Computed values

When a nanosheet of trigonal BrPV in P3m1 (2 layers) is calculated with PBE+D3(BJ), the energy of cleavage is 0.61 J m⁻².
We ran DFT (LDA) on a (100)-oriented surface of orthorhombic Ga2SSe in Pmn21 (7.5 Å film) (remark: doubtful: it includes the strain energy of another functional's geometry) and found that its specific surface energy is 0.67 J m⁻².
When a (001)-oriented surface of rock-salt zirconium nitride (6.9 Å film) is calculated with DFT-PBE, the average DOS within approximately ±0.2 eV of the Fermi level is 0.332 states/eV per atom.
We ran DFT-PBEsol on a (010)-oriented film of MoTa (about 9 Å thick ({110} on the underlying cubic axes), with Ti for the outermost Ta) and found that its electron work function is 4.52 eV.
When a (010)-oriented surface of monoclinic Ge2N4Sn in P21/m (8.0 Å film) is calculated with DFT (LDA), the specific surface energy is 2.09 J m⁻².
We ran PBE+D3(BJ) on rhombohedral In2SeTe in R3m (remark: without LO-TO splitting) and found that its highest phonon wavenumber at q = 0 (without LO–TO splitting) is 208 cm⁻¹.
We ran DFT (LDA) on a nanosheet of monoclinic PtS4Sn in C2/m (1 layer) and found that its E_f is -0.53 eV/atom.
When a neutral germanium vacancy (V_Ge) (site 3 of 5) in monoclinic Ge5Si4Sn in Cm (30-atom cell, from the pure elements) is calculated with DFT (r2SCAN) (remark: doubtful: it includes the strain energy of another functional's geometry), the defect formation enthalpy ΔH_f is 2.72 eV.
We ran PBE0@PBE on a nanosheet of α-lead(II) oxide in P4/nmm (3 layers) and found that its computed band-gap energy is 3.19 eV. As measured, bulk PbO (tetragonal alpha-PbO (litharge), P4/nmm) has a band gap of 1.8 eV (single crystal, reflectivity).
When orthorhombic B4Fe2Mo in Immm is calculated with DFT-PBEsol, the E_f is -0.47 eV/atom.
When GaAlAsSb in Pm is calculated with DFT-PBE, the E_f is -0.26 eV/atom.
When the (110) surface of Heusler TiRu2Al in Fm-3m (8.5 Å film) is calculated with DFT-PBE (remark: doubtful: it includes the strain energy of another functional's geometry), the specific surface energy is 2.28 J m⁻².
We ran MACE-MPA-0 (machine-learned potential) on triclinic GeHf3O16Si4 in P1 and found that its E_f is -2.99 eV/atom.
When an indium substitutional on silicon (In_Si) in hexagonal BeSiZr in P63/mmc (1 in 8) is calculated with WC, the energy of substitution is 2.11 eV.
We ran PBEsol+D3(BJ) on a (11-20)-oriented surface of wurtzite aluminum phosphide in P63mc (5.8 Å film) and found that its ionization potential is 5.61 eV.
We ran DFT-PBEsol on tetragonal AsFe4Sb in P4mm and found that its average DOS within approximately ±0.4 eV of the Fermi level is 1.007 states/eV per atom, its spin polarisation of the electronic states near the Fermi level is -37.60 % and its maximum spin magnetic moment on a single atom is 2.483 Bohr magnetons.
When a (001)-oriented surface of B20 cobalt monosilicide (11.1 Å film) is calculated with DFT (r2SCAN), the electron work function is 4.54 eV. In experiments on CoSi (P213), the work function is 4.87 eV (polycrystal).
When a (110)-oriented surface of gallium antimonide (GaSb) (11.0 Å film) is calculated with DFT-PBE, the CBM depth below vacuum is 4.06 eV. In the lab, the (110) surface of GaSb (F-43m) shows an electron affinity of 4.06 eV (single crystal, (110) face, photoelectric threshold minus gap).
When monoclinic CoMo2S4 in C2/m is calculated with RPBE, the average DOS within approximately ±0.2 eV of the Fermi level is 0.519 states/eV per atom.
We ran DFT-PBEsol on a (100)-oriented surface of B31 nickel monosilicide (5.1 Å film) and found that its specific surface energy is 2.38 J m⁻².
When a neutral tin vacancy (V_Sn) (site 1 of 4) in monoclinic SSe7Sn4 in Pm (24-atom cell, from the pure elements) is calculated with PBE+D3(BJ), the defect formation enthalpy ΔH_f is 2.72 eV.
We ran DFT-PBE on a neutral Mo-on-Te antisite (site 1 of 2) in Mo2SSeTe2 in P3m1 (24-atom cell) and found that its computed HOMO-LUMO energy gap ΔE_HL is 0.076 eV.
When a sheet of 1T-HfS2 in P-3m1 (3 layers) is calculated with DFT (r2SCAN), the m_e* is 0.47 m_0.
When monoclinic AlInO3 in Cm is calculated with DFT-PBEsol, the cell volume per atom is 11.1 Å^3/atom.
When rhombohedral CdHgSeTe in R3m is calculated with r2SCAN0, the computed largest energy gap near the Fermi level is 1.333 eV and the computed HOMO-LUMO energy gap ΔE_HL is 1.333 eV.
We ran rigid-ion Morse (force field) on orthorhombic Ge3O8Sn in Pmmm and found that its cell volume per atom is 10.0 Å^3/atom.
When GeBiSbTe4 in C2/m is calculated with rev-vdW-DF2, the mean interatomic distance between germanium and its 6 nearest neighbouring atoms is 3.007 Å.
We ran DFT-PBE on a (010)-oriented surface of frohbergite (iron ditelluride) (15.4 Å film) (remark: doubtful) and found that its electron work function is 4.58 eV.
We ran PBE+rVV10L on a (100)-oriented film of CoNi3Pt2 (about 13 Å thick (on the ordered crystal's own axes), with Ru for the outermost Pt) and found that its average DOS within approximately ±0.2 eV of the Fermi level is 1.411 states/eV per atom, its spin polarisation of the electronic states near the Fermi level is -43.51 % and its maximum spin magnetic moment on a single atom is 1.966 Bohr magnetons.
We ran SevenNet-l3i5 (machine-learned potential) on defect chalcopyrite CdGa2Se4 in I-4 and found that its cell volume per atom is 27.2 Å^3/atom. As measured, it has a volume of 25.28 Å³/atom (diffraction).
We ran rigid-ion Morse (force field) on a (001)-oriented surface of α-PbO2-type germania in Pbcn (7.2 Å film) and found that its specific surface energy is 2.03 J m⁻².
When the (11-20) surface of TaNbC2 in P-6m2 (6.0 Å film) is calculated with DFT (r2SCAN), the electron work function is 3.82 eV.